First-principles data

crystal  space group  system  observed  theory  remark  result
Y2Sc2Ge2N  I4/mmm  -  -  r2SCAN  -  density of states within about 0.2 eV of the Fermi level 0.801 states/eV per atom
Sn3Te2Se  P-3m1  -  -  RPA@r2SCAN  doubtful: it includes the strain energy of another functional's geometry  energy of formation -0.3 eV/atom
TaMo5Rh2  P-4m2  -  -  r2SCAN+SOC  doubtful: it includes the strain energy of another functional's geometry  energy of formation -0.1 eV/atom
InBi (indium bismuthide)  P4/nmm  +2.4% biaxial strain in the (001) plane  -  WC  -  calculated band gap 0.0 eV
MoPt2-type WPt2  -  -1.5% uniaxial strain along [100]  -  r2SCAN  -  density of states within about 0.2 eV of the Fermi level 0.528 states/eV per atom; mean Fermi velocity 5.979 10⁵ m/s; energy relative to the unstrained cell 4.313 meV/atom; uniaxial stress, positive in tension -6.479 GPa
InGaAs2O8  Immm  -  -  TASK  -  hole mass (harmonic mean over directions) 1.481 m_e
In7P3As3Sb  R3m  -  -  PET-MAD-S 1.6 (machine-learned potential)  -  volume 28 Å³/atom
1T-HfS2  P-3m1  -3% uniaxial strain along [11-20]  HfS2 (P-3m1): band gap 1.96 eV (n-type)  GW (G₀W₀@LDA)  -  calculated band gap 1.8 eV
MgNi2Al  P4/mmm  -  -  r2SCAN  -  bulk modulus 135 GPa
V2MoAu  P4/mmm  -  -  HSE06  -  energy of formation 0.0 eV/atom
Cs2Y2S3Te  P3m1  -4.5% biaxial strain in the (0001) plane, other dimensions held  -  MACE-MPA-0 (machine-learned potential)  -  energy relative to the unstrained cell 37.80 meV/atom; mean in-plane stress, positive in tension -4.642 GPa
CaMgC3  Pmn2_1  -  -  HSE06  doubtful: it includes the strain energy of another functional's geometry  energy of mixing from Mg2C3 and Ca2C3 in the Pnnm structure 30.01 meV/atom
ZrSn3S7Se  P3m1  +1.12% shear strain between [11-20] and [1-100]  -  HSE06+D3(BJ)  without LO-TO splitting  top optical phonon 373 cm-1
NiRu2  P-3m1  -  -  r2SCAN  -  energy of formation 0.2 eV/atom
hexagonal LiO  P63/mmc  +0.8% biaxial strain in the (10-10) plane  unstrained LiO (P63/mmc): volume 8.47 Å³/atom (diffraction)  r2SCAN  -  volume 8 Å³/atom
GaAl4SbAs4  Imm2  at 6 GPa  -  PET-OMAD-S (machine-learned potential)  without LO-TO splitting  top optical phonon 396 cm-1
NiS6F2  C2/m  -  -  HLE16  -  mean electron mass 1.73 m_e
chalcopyrite Ga0.5Al0.5As  I-42d  -  -  revM06  -  calculated band gap 3.3 eV
Fe3CoMn2  P4/mmm  -  -  PBEsol  doubtful; without LO-TO splitting  top optical phonon 280 cm-1
ordered Sn0.25Si0.75  Cmcm  -  -  PET-OMAD-S (machine-learned potential)  -  volume 23 Å³/atom
VPtS3Te  P3m1  -  -  r2SCAN-L  doubtful: it includes the strain energy of another functional's geometry  energy of formation -0.6 eV/atom
Ti4GaB2S  P-6m2  -  -  r2SCAN+rVV10  -  energy of formation -0.9 eV/atom
BiSb3Te4I4  P3m1  -  -  LDA  -  calculated band gap 0.8 eV
RbAg2RhF6  R-3  +0.8% biaxial strain in the (11-20) plane  -  r2SCAN  -  static permittivity 6